Calculated properties

Compound & Symmetry & System & Method & Remark & Conduction-band effective mass [mₑ] & observed \\
\hline
AgCrS2 (silver chromium sulfide) & R3m, no. 160 & -1.5% isotropic strain within the (0001) plane & DFT-PBEsol & - & 0.60 & - \\
Ca3ZnF8 (calcium zinc fluoride) & Cmmm, no. 65 & -3.6% isotropic strain within the (100) plane & DFT-PBEsol & - & 0.59 & - \\
CdScInO4 (cadmium scandium indium oxide) & R3m, no. 160 & +1.5% strain applied along the [0001] axis & DFT-PBE & - & 0.24 & - \\
ordered Cd0.8Hg0.2S & Imm2, no. 44 & (001) in-plane biaxial strain of +3%, no out-of-plane cell relaxation & r²SCAN+rVV10 & - & 0.11 & - \\
LaYGa2O6 (lanthanum yttrium gallium oxide) & P4/mmm, no. 123 & 3 GPa & DFT-PBEsol & - & 0.52 & - \\
Sn3SO6 & - & sheet & DFT (LDA) & - & 0.58 & - \\
Y3LuO6 (yttrium lutetium oxide) & R3, no. 146 & (0001) in-plane biaxial strain of +3.6%, no out-of-plane cell relaxation & DFT-PBEsol & - & 0.42 & - \\
rutile-type SiO2 & - & - & r²SCAN+D3(BJ) & - & 0.45 & SiO2 (amorphous): electron mass 0.5 m_e (film, tunnelling effective mass, thermally grown thin oxide, Fowler-Nordheim tunnelling) \\
ordered AgTa0.5Nb0.5O3 & R3, no. 146 & - & DFT (LDA) & - & 0.46 & - \\
TiO2 (titanium oxide) & P6422, no. 181 & (0001) in-plane biaxial strain of -3%, no out-of-plane cell relaxation & DFT (LDA) & - & 1.18 & unstrained TiO2 (anatase, I41/amd): electron mass 1 m_e (approximate) \\
KI & Pm-3m & +0.8% biaxial strain in the (110) plane & DFT-PBEsol & - & 0.28 & unstrained KI (NaCl structure, Fm-3m): electron mass 0.398 m_e (band mass, not polaron mass) \\
Cu2O & Pn-3m & +1.5% shear strain between [001] and [110] & DFT (LDA) & - & 0.93 & unstrained Cu2O (cuprite, Pn-3m): electron mass 0.99 m_e \\
ordered In0.25Ga0.25Al0.5N & Pm, no. 6 & +2.25% isotropic strain within the (010) plane & DFT-PBEsol & - & 0.18 & - \\
ordered Hf0.25Ti0.75O2 & R-3m, no. 166 & - & DFT-PBE & - & 0.93 & - \\
CdAlTlTe4 (cadmium aluminum thallium telluride) & I-4, no. 82 & in the unit cell of CdAlInTe4 & LAK & - & 0.36 & - \\
CaCN2 & R-3m, no. 166 & -1% isotropic strain within the (0001) plane & DFT-r2SCAN & - & 0.59 & - \\
Lu2BiAlO6 (lutetium bismuth aluminum oxide) & I4/m, no. 87 & - & DFT-PBE & - & 0.56 & - \\
rutile SnO2 & - & - & DFT-PBEsol & - & 0.18 & electron mass 0.3 m_e (density-of-states) \\
GaAl2N3 (gallium aluminum nitride) & P3m1, no. 156 & -3% isotropic strain within the (0001) plane & DFT (LDA) & - & 0.32 & - \\
LaTa3O9 & C2/m & - & rev-vdW-DF2 & doubtful & 0.47 & - \\
CaCl2-type CaBr2 & - & - & DFT-PBE & - & 0.80 & - \\
LiLaW2S8 (lithium lanthanum tungsten sulfide) & I-4, no. 82 & - & RPBE & - & 1.00 & - \\
AlNbO4 (aluminum niobium oxide) & P-4m2, no. 115 & - & LAK & doubtful & 0.83 & - \\
Ba2PbTiO6 (barium lead titanium oxide) & Fm-3m, no. 225 & - & DFT-PBE & - & 0.37 & - \\